At the r²SCAN level, La replacing Ba (La$_\text{Ba}$) in intermetallic Ba$_3$Mg$_4$Zn$_4$ (I$\bar{4}$2m) (substituted fraction x = 1/9) shows a substitution energy of -0.07 eV.

At the r2SCAN+rVV10 level, Te replacing Se (Te$_\text{Se}$) (site 2 of 3) in Pt$_2$HfS$_3$Se$_3$ (P3m1) (substituted fraction x = 1/12) shows a substitution energy of 1.04 eV.

At the vdW-DF level, the (100) facet of intermetallic MoIr$_8$ (I4/mmm) (16.3 Å thick film) (remark: doubtful: it includes the strain energy of another functional's geometry) shows a surface energy of 2.93 J/m2.

According to PBEsol+DMFT, intermetallic CoPt$_3$Cu$_2$ (Pmm2) has a largest lasting moment of a d shell in the paramagnet of 1.523 μB, a largest instantaneous moment of a d shell of 1.847 μB and a mass enhancement of the quasiparticles of 2.891.

According to r²SCAN, the rubidium yttrium indium iodide RbYIn$_2$I$_6$ (R3) (remark: doubtful) has a mean electron mass of 1.84 m_e.

At the HSE06+D3 level, the hafnium titanium selenide Hf$_3$Ti$_2$Se$_{10}$ (C2/m) shows a mean spacing of the layers of 6.273 Å.

According to HSE, Dy replacing Lu (Dy$_\text{Lu}$) in fergusonite NbLuO$_4$ (25% Dy-doped) has a calculated gap between filled and empty levels of 5.136 eV, a net spin moment of the cell of 5 μB and a largest spin moment on one atom of 4.911 μB.

At the HSE level, the (110) surface of MnFe3Co (Imm2) (7.9 Å film) (remark: doubtful: it includes the strain energy of another functional's geometry) shows a surface energy of 2.72 J/m2.

At the HSE level, P replacing Sb (P$_\text{Sb}$) in SnSbTe$_3$ (P2$_1$/m) (substituted fraction x = 1/8) (remark: doubtful: it includes the strain energy of another functional's geometry) shows a substitution energy of 0.81 eV.

According to evGW0@r2SCAN, Al$_3$B$_3$N$_3$SbP$_2$ (P31m) has a calculated band gap of 1.67 eV.

At the r²SCAN level, Ga substituting for Cd in wurtzite-stannite Cu2CdGeS4 (Pmn21) (1 in 4) shows a lattice constant a of 7.746 Å, a lattice constant b of 6.509 Å, a lattice constant c of 6.248 Å, a mean distance from the doped site to its 4 nearest neighbours of 2.334 Å and a change in volume per atom of -0.516 %.

According to GGA-PBEsol, intermetallic CsRb$_3$Cd$_2$Sn$_2$ (Pm) has a shear modulus (Hill average) of 6.44 GPa, a Young's modulus (Hill average) of 16.61 GPa and a Poisson's ratio (Hill average) of 0.289.

At the HISS level, the (001) facet of lithium oxide LiO (Pnma) (15.4 Å thick film) shows a calculated band gap of 4.77 eV. Experiment gives bulk LiO (P63/mmc) an optical gap of 3.0 eV (powder, 295 K, UV/Vis diffuse reflectance).

At the rev-vdW-DF2 level, the hafnium molybdenum sulfide HfMo$_2$S$_6$ (P$\bar{3}$1m) shows an energy of formation of -1.02 eV/atom.

At the LDA level, Te replacing Se (Te$_\text{Se}$) in silver copper selenide AgCu$_8$Se$_6$ (R$\bar{3}$) (substituted fraction x = 1/12) shows a density of states within about 0.4 eV of the Fermi level of 0.528 states/eV per atom.

At the r²SCAN level, In substituting for Ag (next to 7 Ag and 6 Cu) in Ag5Cu3 (Pmm2) (1 in 20) shows a lattice constant a of 2.856 Å, a lattice constant b of 5.782 Å, a lattice constant c of 7.399 Å, a mean distance from the doped site to its 13 nearest neighbours of 2.842 Å and a change in volume per atom of 0.787 %.

At the rVV10 level, the neutral Se vacancy (V$_\text{Se}$) (site 4 of 4) in Pt$_3$TaS$_4$Se$_4$ (P3m1) (36-atom supercell, elemental reference states) shows a defect formation energy of 1.55 eV.

At the HSE level, intermetallic TaW$_8$ (I4/mmm) (remark: doubtful) shows a density of states within about 0.4 eV of the Fermi level of 0.336 states/eV per atom.

According to r²SCAN, intermetallic Fe$_4$Pd$_5$ (I4/mmm) has a net moment of 1.61 μB/atom.

According to HSE, the (100) facet of cesium sodium mercury telluride CsNaHgTe$_2$ (I$\bar{4}$m2) (9.5 Å thick film) has a calculated smallest direct gap of 1.431 eV.

At the GGA-PBEsol level, double perovskite CoPb$_2$TeO$_6$ (C2/m) shows a largest spin moment on one atom of 2.478 μB. In experiments on CoPb2TeO6 (P21/c), the ordered moment is 2.43 μB (for Co, at 5 K, by neutron diffraction, on a powder).

At the SOGGA level, the (001) facet of intermetallic SrMg$_2$Rh (Cmcm) (16.0 Å thick film) shows a density of states within about 0.2 eV of the Fermi level of 0.494 states/eV per atom.

According to GGA-PBEsol, Au2GaTe3 (Cc) has a bulk modulus of 59 GPa.

At the r²SCAN level, the (110) facet of intermetallic MgLa$_2$Al (Fm$\bar{3}$m) (10.8 Å thick film) shows a mean distance to the nearest neighbour of 3.278 Å, a distance between the film's outermost nuclei of 8.572 Å and a shortest distance between two atoms of 3.230 Å.